Computed values

formula & space group & case & lab value & method & result \\
\hline
WMoN2 & P3m1 & - & - & DFT (PBEsol) & lattice constant a 5.676 Å; lattice constant c 5.676 Å \\
TaNb2WRu2 & P4mm, No. 99 & vanadium dopant on a Ta site, 1 in 4 & - & r2SCAN meta-GGA & lattice constant a 3.178 Å; lattice constant c 9.500 Å; mean distance from the doped site to its 8 nearest neighbours 2.730 Å; change in volume per atom -1.128 % \\
Mg2GeSiN4 & Pc, No. 7 & C dopant on a N site (C_N) (site 4 of 4), 1 in 16 & - & r2SCAN meta-GGA & lattice constant a 5.127 Å; lattice constant b 6.551 Å; lattice constant c 5.370 Å; mean distance from the doped site to its 4 nearest neighbours 1.998 Å; change in volume per atom 1.199 % \\
HfPtS2Te2 & Pm, No. 6 & - & - & PBE+D3(BJ) & lattice constant a 6.020 Å; lattice constant b 3.764 Å; lattice constant c 6.117 Å; density 8.312 g/cm³; mean distance to the nearest neighbour 2.530 Å; β of the conventional cell 92.85 ° \\
beta-MnO2 & P4_2/mnm, No. 136 & - & a = 4.398, c = 2.873 Å & DFT (PBEsol) & lattice constant a 4.376 Å; lattice constant c 2.832 Å \\
Rb5CuSe3 & P31m, No. 157 & Te dopant on a Se site (Te_Se), 1 in 9 & - & r2SCAN meta-GGA & lattice constant a 9.063 Å; lattice constant c 5.138 Å; mean distance from the doped site to its nearest neighbour 2.665 Å; change in volume per atom 2.055 % \\
Ca3BN3 & P4/mmm, No. 123 & - & a = 3.549, c = 8.214 Å (diffraction) & DFT (PBE) & lattice constant a 3.571 Å; lattice constant c 8.169 Å; density 2.759 g/cm³; mean distance to the nearest neighbour 1.910 Å; shortest distance between two atoms 1.354 Å \\
In2Ga2P3As & Amm2 & - & - & DFT (PBEsol) & lattice constant a 4.033 Å; lattice constant b 8.041 Å; lattice constant c 11.49 Å; density 4.787 g/cm³; mean distance to the nearest neighbour 2.430 Å; mean distance from In to its 4 nearest neighbours 2.544 Å \\
WMo6C7 & P-6m2, No. 187 & vanadium dopant on a Mo site (site 1 of 3), 16.7% V & - & r2SCAN meta-GGA & lattice constant a 2.907 Å; lattice constant c 19.60 Å; mean distance from the doped site to its 6 nearest neighbours 2.148 Å; change in volume per atom -1.434 % \\
SnC & P6_3mc, No. 186 & B dopant on a C site (B_C) (site 2 of 3), 1 in 18 & - & r2SCAN meta-GGA & lattice constant a 3.577 Å; lattice constant c 17.55 Å; mean distance from the doped site to its 4 nearest neighbours 2.213 Å; change in volume per atom 0.812 % \\
WMoS2Te2 & Pmn2_1, No. 31 & - & - & PBE+D3(BJ) & lattice constant a 3.273 Å; lattice constant b 5.960 Å; lattice constant c 13.73 Å \\
GeSi9 & R3m, No. 160 & - & - & DFT (PBEsol) & lattice constant a 3.861 Å; lattice constant c 47.18 Å \\